NbFeIr2 [P4/mmm, tetragonal] by r2SCAN meta-GGA -> density of states within about 0.2 eV of the Fermi energy 0.679 states/eV per atom, average Fermi velocity 3.925 10⁵ m/s, spin polarization near E_F -31.72 %, largest local spin magnetic moment μ_spin 2.812 Bohr magnetons
chalcopyrite AgInTe2, at a pressure of 2 GPa by MACE-MPA-0 (machine-learned potential) -> volume per atom 33.4 Å3/atom; vs experiment: AgInTe2 (I-42d) at ambient pressure: volume 33.02 Å³/atom (diffraction)
Y2PtPd3 [R-3m] by MACE-MPA-0 (machine-learned potential) -> volume per atom 19.2 Å3/atom
V2Ir3Zn [P4/mmm] by r2SCAN meta-GGA -> cell parameter a 2.811 angstrom, cell parameter along the c axis 10.44 angstrom, ρ 14.97 g/cm³, nearest-neighbor distance averaged over all atoms 2.605 angstrom, shortest Ir–neighbor distance in the first coordination shell 2.568 angstrom, longest Ir–neighbour distance in the first coordination sphere 2.811 angstrom
IrAl7 [Fm-3m, cubic] by RPA@PBEsol (remark: doubtful: it includes the strain energy of another functional's geometry) -> ΔE_f -0.21 eV/atom
μ-W6Fe7 by HSE06 hybrid DFT -> density of states within about 0.4 eV of the Fermi energy 0.499 states/eV per atom, spin polarization near E_F 0.92 %, largest local spin magnetic moment μ_spin 3.003 Bohr magnetons
Y3Sc2SiTe5 [C2/m, monoclinic], +0.8% (010) biaxial strain by HSE06 hybrid DFT -> volume per atom 29.8 Å3/atom
W3CrB4 [Imm2, orthorhombic] by MACE-MPA-0 (machine-learned potential) -> K_0 341 GPa
Hf2N2O [C2/m, monoclinic], -2% (001) biaxial strain by PET-OMat-S+D3(BJ) (machine-learned potential) -> volume per atom 11.4 Å3/atom
SbS2H [R3m, rhombohedral] by r2SCAN meta-GGA -> density of states within about 0.2 eV of the Fermi energy 0.621 states/eV per atom, average Fermi velocity 4.393 10⁵ m/s
PdPt4 [C2/m, monoclinic] by HSE06 hybrid DFT -> computed energy gap 0.00 eV
K2NiBr4 [I4/mmm] by DFT-LDA (remark: doubtful) -> volume per atom 26.6 Å3/atom